Simulation summary

## TaK3O8 [I-42m, no. 121], -1.5% (001) biaxial strain
DFT-PBEsol results
remark: doubtful
hole mass (harmonic mean over directions): 3.554 m_e

## HfGe2Si3N8 [Cm, no. 8], +0.8% uniaxial deformation along [001]
DFT-PBEsol results
remark: doubtful
hole mass (harmonic mean over directions): 0.656 m_e

## Ag3PS4 [Pmn2_1, no. 31], (001) biaxial strain, ε_∥ = +3.6%, ε_⊥ = 0
DFT-PBEsol results
hole mass (harmonic mean over directions): 0.828 m_e
energy relative to the unstrained cell: 20.03 meV/atom
mean in-plane stress, positive in tension: 4.076 GPa

## SbCl3, sheet
GLLB-SC results
remark: doubtful
hole mass (harmonic mean over directions): 4.415 m_e

## HfSr2GeO6 [Fm-3m, no. 225], using the Sr2HfSnO6 cell parameters
DFT-PBE results
remark: doubtful
hole mass (harmonic mean over directions): 1.273 m_e

## LuVS4 [I41/amd], -3% uniaxial strain along [110], other dimensions held
DFT-PBEsol results
hole mass (harmonic mean over directions): 1.028 m_e
energy relative to the unstrained cell: 5.601 meV/atom
uniaxial stress, positive in tension: -2.567 GPa

## Ti2PbSrO6 [P4/mmm, no. 123]
RPBE results
remark: doubtful
hole mass (harmonic mean over directions): 1.520 m_e

## alpha-PbCsBr3, applied [110]–[001] shear of +1.5%
GLLB-SC results
hole mass (harmonic mean over directions): 0.179 m_e
measured: unstrained PbCsBr3 (Pnma): hole mass 0.24 m_e (single crystal, angle-resolved photoelectron spectroscopy)

## Li8S3O [Pm-3m, no. 221]
DFT-PBE results
hole mass (harmonic mean over directions): 0.797 m_e

## ordered MoS0.75Te1.25 [Cm, no. 8]
rVV10 results
hole mass (harmonic mean over directions): 1.913 m_e

## Zr2SrBaO6 [Amm2, no. 38], under uniaxial strain of +2.4% in the [001] direction, other dimensions fixed
DFT-r2SCAN results
remark: doubtful
hole mass (harmonic mean over directions): 1.420 m_e

## KLiH2S2 [P-4m2], at 4 GPa
BLYP results
remark: doubtful
hole mass (harmonic mean over directions): 2.642 m_e

## SnTiSr2O6 [P4/m, no. 83], -1.5% (110) biaxial strain
DFT-PBE results
hole mass (harmonic mean over directions): 1.134 m_e
energy relative to the unstrained cell: 6.463 meV/atom
mean in-plane stress, positive in tension: -5.195 GPa

## Al3PAs2 [P3m1, no. 156]
DFT (LDA) results
hole mass (harmonic mean over directions): 0.261 m_e

## α-Si3N4, +1% uniaxial deformation along [1-100]
GFN1-xTB (tight binding) results
remark: doubtful
hole mass (harmonic mean over directions): 2.374 m_e

## InCu2ScO4 [C2/m, no. 12], (010) biaxial strain, ε_∥ = -4.5%, ε_⊥ = 0
DFT-PBEsol results
remark: doubtful
hole mass (harmonic mean over directions): 2.017 m_e